Simulation summary

tetragonal ordered Zr0.5Ti0.5O2 [P-4m2]
functional: DFT (PBE)
ΔH_f: -3.1 eV atom⁻¹
expt.: ZrTiO4 (alloy, Pbcn): formation enthalpy -2024 kJ/mol (298 K, oxide-melt solution calorimetry)

monoclinic ordered HgSe0.2Te0.8 [Cm], +0.5% biaxial strain parallel to (001)
functional: Stillinger-Weber (force field)
total energy per atom referenced to zero strain: 0.273 meV/atom
average in-plane stress (σ_xx + σ_yy)/2 (tensile > 0): 0.277 GPa

monoclinic ordered MoSe0.75Te1.25 [Pm], biaxially strained by -3% in the (001) plane, cell otherwise fixed
functional: HSE06@PBE
calculated energy band gap: 1.1 eV

Sb2SnTe4, isolated sheet, biaxially strained in plane by +3%
functional: r2SCAN meta-GGA
average nearest-neighbor distance ⟨d_NN⟩: 3.098 angstrom
vertical height h between the lowest and highest atoms: 10.78 angstrom
shortest Sb nearest-neighbour distance: 3.037 angstrom
maximum first-shell bond length around antimony: 3.231 angstrom

tetragonal strontium niobium titanium oxide (Sr2NbTiO6) [P4/mmm]
functional: DFT (PBEsol)
calculated energy band gap: 0.0 eV

cubic Au [Im-3m]
functional: rev-vdW-DF2
remark: doubtful
Fermi velocity averaged over the Fermi surface: 13.93 10⁵ m/s

Cs2BrI [P4/mmm]
functional: DFT-LDA
K_0: 23 GPa

orthorhombic ordered Sn0.25Ge0.75O2 [Immm], uniaxial strain ε = -1.2% along [010]
functional: DFT (PBEsol)
lattice constant a: 5.978 angstrom
lattice parameter b: 6.268 angstrom
c-axis length: 6.433 angstrom
crystal density: 6.401 g/cm³
average nearest-neighbor distance ⟨d_NN⟩: 1.904 angstrom
shortest O nearest-neighbour distance: 1.874 angstrom

tetragonal zirconium oxide (ZrO2) [P4_2/nmc], +3% biaxial strain parallel to (001)
functional: DFT (PBE)
remark: without LO-TO splitting
highest phonon wavenumber at q = 0 (without LO–TO splitting): 597 cm⁻¹
expt.: unstrained ZrO2 (tetragonal, P42/nmc): highest zone-centre phonon 648 cm⁻¹ (powder, Raman spectroscopy)

cubic O6TeW [Fm-3m]
functional: r2SCAN meta-GGA
remark: doubtful: it includes the strain energy of another functional's geometry
ΔH_f: -1.6 eV atom⁻¹

TaNb2WC2 [P3m1]
functional: DFT (PBE)
density of electronic states g(E) within roughly 0.4 eV on either side of the Fermi level: 0.391 states/eV per atom

rhombohedral lithium niobium sulfide (LiNbS3) [R3c]
functional: DFT (PBEsol)
lattice constant a: 6.237 angstrom
c-axis length: 16.64 angstrom
crystal density: 3.484 g/cm³
average nearest-neighbor distance ⟨d_NN⟩: 2.360 angstrom

hexagonal CGeV2 [P6_3/mmc]
functional: DFT (PBEsol)
ΔH_f: -0.6 eV atom⁻¹

hexagonal strontium hafnium zinc germanide (SrHfZn6Ge3) [P-6], -0.8% biaxial strain parallel to (0001)
functional: DFT (PBEsol)
lattice constant a: 7.413 angstrom
c-axis length: 3.999 angstrom
crystal density: 7.647 g/cm³
average nearest-neighbor distance ⟨d_NN⟩: 2.592 angstrom
shortest Zn nearest-neighbour distance: 2.489 angstrom
maximum first-shell bond length around zinc: 2.925 angstrom

hexagonal ordered W0.75Mo0.25S2 [P-6m2], at the lattice parameters of W3MoSe8
functional: rVV10
average nearest-neighbor distance ⟨d_NN⟩: 2.476 angstrom
average S-site bond length (3 nearest neighbors): 2.476 angstrom

hexagonal AsC2ClV4 [P-6m2]
functional: SevenNet-0 (machine-learned potential)
remark: without LO-TO splitting
highest phonon wavenumber at q = 0 (without LO–TO splitting): 554 cm⁻¹

monoclinic scandium yttrium nitride (Sc5Y2N7) [C2/m]
functional: DFT (PBEsol)
average Y-site bond length (6 nearest neighbors): 2.352 angstrom

trigonal ordered Mg0.25Cd0.25Zn0.5O [P3m1]
functional: DFT (PBE)
lattice constant a: 3.354 angstrom
c-axis length: 11.01 angstrom
crystal density: 5.131 g/cm³
average nearest-neighbor distance ⟨d_NN⟩: 2.014 angstrom
shortest Mg nearest-neighbour distance: 1.991 angstrom
maximum first-shell bond length around magnesium: 2.018 angstrom

Ti4NbN5 [R-3m]
functional: SevenNet-0 (machine-learned potential)
modulus of rigidity (Hill average): 118.8 GPa
VRH Young's modulus: 311.8 GPa
C11: 435.6 GPa
C12: 178.4 GPa
C13: 225.2 GPa
C33: 363.8 GPa

CeNi2Si2 [I4/mmm]
functional: MACE-MPA-0 (machine-learned potential)
volume per atom: 16 Å³ per atom
expt.: volume 15.60 Å³/atom (diffraction)

rhombohedral CGe2Si [R3m], at 3 GPa
functional: DFT (PBE)
volume per atom: 16 Å³ per atom

SnBiSbTe4, sheet, -1.5% biaxial strain in its plane
functional: GLLB-SC
m_h* (harmonic average over directions): 0.210 m0

hexagonal tantalum aluminum nitride (TaAlN2) [P-6]
functional: DFT (PBE)
ΔH_f: -0.8 eV atom⁻¹

monoclinic ordered Sc0.4In0.4Ga0.2N [Cm]
functional: DFT (PBEsol)
m_h* (harmonic average over directions): 0.470 m0